With r2SCAN meta-GGA, we obtain for Pd2CsSe2 in I4/mmm, tetragonal an enthalpy of formation of -0.57 eV per atom.
With r2SCAN meta-GGA, we obtain for Pt2CoMn in P2/m, monoclinic a B_0 of 190 GPa.
Calculations on a (11-1) slab of CdMgSrP2 in P21/m, monoclinic with DFT (PBEsol) yield an ionisation energy of 3.89 eV.
Calculations on Si39C41 in Pm, monoclinic with r2SCAN meta-GGA yield a magnetic moment per atom of 0.00 μ_B/atom.
Calculations on a (311) slab of cubic Laves phase Au2Na with r2SCAN meta-GGA yield a work function φ of 3.90 eV.
Calculations on WHfC2 in R3m, rhombohedral with r2SCAN meta-GGA yield a B_0 of 318 GPa.
With r²SCAN+rVV10, we obtain for a (011) slab of HfSr2Te4 in Pbam, orthorhombic a surface energy of 0.52 J/m^2.
Calculations on Mo5AgBa4O20 in I41/a, tetragonal with r²SCAN+U (remark: the magnetic order is undecided) yield a maximum atomic magnetic moment μ_max of 0.46 μ_B, a μ_0M_s of 0.02 T and an energy change from FM to the most stable non-FM ordering of 0.0 meV per magnetic atom.
Calculations on Ag3SbSe4 in I-42m, tetragonal with the study of doping limits (r²SCAN+rVV10, against HSE06's band edges) yield an n-type Fermi-level pinning position below the conduction band edge of 0.09 eV.
With DFT (PBEsol), we obtain for C54 TiGe2 a B_0 of 126 GPa.
With r2SCAN meta-GGA, we obtain for CsCl-type CuY a B_0 of 75 GPa. Experiment gives it a bulk modulus of 70.1 GPa (single crystal, from measured single-crystal elastic constants).
Calculations on Cu3PO4 in P-3m1 with HSE06 hybrid DFT yield a computed direct gap E_g^dir of 2.46 eV.
Calculations on a (01-13) slab of Zn2Ti3N2 in P-3m1, trigonal with r2SCAN meta-GGA yield a surface energy of 1.48 J/m^2.
Calculations on La4Ga3 in I-43d with r2SCAN meta-GGA yield a B_0 of 48 GPa.
With r2SCAN meta-GGA, we obtain for GdYGa18B4N24 in P1 a B_0 of 199 GPa.
With r²SCAN+rVV10, we obtain for Na3SbO in P21, monoclinic a magnetic moment per atom of 0.00 μ_B/atom.
Calculations on Co5Si3 in P63/mcm, hexagonal with r2SCAN meta-GGA yield a cell volume per atom of 10.9 Å3/atom.
Calculations on HgAg48S23 in Amm2, orthorhombic with r²SCANh yield an enthalpy of formation of -0.13 eV per atom.
With RPBE, we obtain for the (110) surface of ZnFeCr4O8 in F-43m a ΔE_O (RPBE) of 0.72 eV, an E_ads of CO (RPBE) of -1.29 eV and a RPBE adsorption energy difference ΔE_O − ΔE_CO of 2.01 eV.
With r2SCAN meta-GGA, we obtain for PdThTb in P42/mcm, tetragonal (remark: 4f moments left out; the magnetic order is undecided) a maximum atomic magnetic moment μ_max of 0.06 μ_B, a μ_0M_s of 0.04 T and an absolute value of the spin polarization at E_F of 2 %.
Calculations on V3CeCa3NaO13 in P-1, triclinic with r²SCAN+U yield a crystal density of 3.80 g/cm3 and a decomposition energy ΔE_d (compound minus competing phases) of 21 meV/atom.
With r²SCAN+rVV10, we obtain for Sn3O4F4 in P-4m2 a cell volume per atom of 12.8 Å3/atom.
With r2SCAN meta-GGA, we obtain for Cs3VO5 in Cm, monoclinic a cell volume per atom of 22.2 Å3/atom.
Calculations on SnIn10CdTe12Se6 in P1, triclinic with r²SCAN+rVV10 yield a G-modulus of 13 GPa and a tensile modulus of 32 GPa.
Calculations on a (10-2) slab of IrY2O6 in P21/c, monoclinic with r2SCAN meta-GGA yield a surface energy of 0.75 J/m^2.
With r2SCAN meta-GGA, we obtain for Ta5S2 in I4/mmm, tetragonal a B_0 of 87 GPa.
With r2SCAN meta-GGA, we obtain for a (001) slab of SnCuLiS3 in Cc, monoclinic (remark: may be polar) a surface energy of 0.53 J/m^2.
With r2SCAN meta-GGA, we obtain for BaLuAuSe3 in Cmcm a cell volume per atom of 26.3 Å3/atom.
With r2SCAN meta-GGA, we obtain for Ac2PoO2 in I4/mmm an enthalpy of formation of -3.19 eV per atom.
With HSE06 hybrid DFT, we obtain for LaTlS2 in R-3m, rhombohedral a computed direct gap E_g^dir of 3.19 eV and a bandgap calculated with spin–orbit coupling (SOC) of 2.57 eV.
With r2SCAN meta-GGA, we obtain for a (111) slab of Y3BO6 in Cmc21, orthorhombic a surface energy of 1.07 J/m^2.
Calculations on Au4CuTa5 in Cmmm, orthorhombic with DFT (PBEsol) yield a crystal density of 17.45 g/cm3, a decomposition energy ΔE_d (compound minus competing phases) of 108 meV/atom and an electronic density of states at the Fermi level N(E_F) of 0.64 per eV per atom.